[GFN1-xTB (tight binding)] Ni₃PdSi₄ (Pm) (remark: doubtful: it relaxed to a cell whose proportions differ from the given one's by over 8%): average volume per atom = 14.4 Å³/atom
[PET-MAD-S 1.6 (machine-learned potential)] BeS (P4₂/mnm): average volume per atom = 15.0 Å³/atom
[DFT-PBEsol] 2H-CuGaO₂, (0001) biaxial strain, ε = +3%: average volume per atom = 11.5 Å³/atom [experimental value: unstrained CuGaO2 (R-3m): volume = 11.32 Å³/atom (diffraction)]
[DFT-r2SCAN] As₂B₅InSb₄ (P3m1): average volume per atom = 18.9 Å³/atom
[PET-MAD-S 1.6 (machine-learned potential)] rock-salt NZr (Fm3̄m), (001) biaxial strain, ε = +0.75%: average volume per atom = 12.3 Å³/atom [experimental value: unstrained NZr (Fm-3m): volume = 11.99 Å³/atom (diffraction)]
[optB88-vdW] SnZnO2 (P4mm): average volume per atom = 16.6 Å³/atom
[PET-MAD-S 1.6 (machine-learned potential)] In2GaP2As (P-3m1): average volume per atom = 20.1 Å³/atom
[DFT-r2SCAN] Al₂O₈TaV (P2): average volume per atom = 9.6 Å³/atom
[MACE-MPA-0 (machine-learned potential)] CrO₂PS₂ (Cmmm) (remark: doubtful: it relaxed to a cell whose proportions differ from the given one's by over 8%): average volume per atom = 13.2 Å³/atom
[PET-MAD-S 1.6 (machine-learned potential)] FRb₂Te₂Y (Cmmm): average volume per atom = 33.4 Å³/atom
[PBE+D3(BJ)] Re₂SSe₂Te (P3̄m1): average volume per atom = 19.8 Å³/atom
[DFT-PBEsol] HfTiSi2 (Pmc21), +1.2% uniaxial strain along [100]: average volume per atom = 15.8 Å³/atom
[DFT-PBE] RuNiCu2 (R3m): average volume per atom = 12.3 Å³/atom
[GFN1-xTB (tight binding)] GeSi₇Sn₂ (Cm), (010) biaxial strain, ε = +1%: average volume per atom = 24.1 Å³/atom
[DFT-PBE] PdPt₃Si₄ (Pm): average volume per atom = 15.3 Å³/atom
[PET-MAD-S 1.6 (machine-learned potential)] alpha-Li₂O, external pressure of 4 GPa: average volume per atom = 7.6 Å³/atom [experimental value: Li2O (Fm-3m) at ambient pressure: volume = 8.22 Å³/atom (diffraction)]
[DFT-PBEsol] FPPbSn (Amm2): average volume per atom = 22.3 Å³/atom
[DFT-r2SCAN] MgO (P63mc): average volume per atom = 11.8 Å³/atom [experimental value: MgO (Fm-3m): volume = 9.31 Å³/atom (296 K, diffraction)]
[DFT-PBEsol] EuGeN₂ (P3m1), -1.2% strain applied along the [11̄00] axis: average volume per atom = 15.3 Å³/atom
[r2SCAN+rVV10] C₂Ge₃Si (P3m1), external pressure of 1 GPa: average volume per atom = 15.1 Å³/atom
[PET-MAD-S 1.6 (machine-learned potential)] MgSe (P6₃mc): average volume per atom = 26.4 Å³/atom
[DFT-PBE] CuGaN₂Rb (P4̄m2): average volume per atom = 18.3 Å³/atom
[EAM (force field)] Al₃Ti (Cmmm): average volume per atom = 17.1 Å³/atom
[SevenNet-0 (machine-learned potential)] Sr2TiNbO6 (P4/mmm): average volume per atom = 13.0 Å³/atom
[DFT (LDA)] MgGeN2 (P3m1): average volume per atom = 11.7 Å³/atom
[rev-vdW-DF2] Mo2SeTe3 (Imm2), +1% biaxial strain in the (010) plane: average volume per atom = 24.8 Å³/atom
[MACE-MPA-0 (machine-learned potential)] SbSe₅Ta (I4mm): average volume per atom = 47.3 Å³/atom
[DFT-r2SCAN] tetragonal CsO₂: average volume per atom = 23.1 Å³/atom [experimental value: volume = 24.55 Å³/atom (diffraction)]
[DFT-r2SCAN] GeMgNi₄ (P6̄m2), external pressure of 15 GPa: average volume per atom = 10.9 Å³/atom
[DFT-PBE] BaSrTiSnO6 (Pmmm), at 7.5 GPa: average volume per atom = 12.8 Å³/atom
[PW91] VCr3Si4 (R3), +0.8% biaxial strain in the (0001) plane: average volume per atom = 12.6 Å³/atom
[DFT-PBE] CuNiPdSn (F4̄3m), external pressure of 5 GPa: average volume per atom = 14.4 Å³/atom